First-principles data

At the PET-OMat-S (machine-learned potential) level, alpha-AlF3 (R-3c) shows a volume per atom of 11.6 A^3/atom. Experimentally, it has a volume of 10.90 Å³/atom (diffraction).

At the r2SCAN level, beta-cristobalite SiO2 (I-42d, tetragonal) shows a volume per atom of 15.0 A^3/atom. Measurements on SiO2 (P3221) find a volume of 12.56 Å³/atom (diffraction).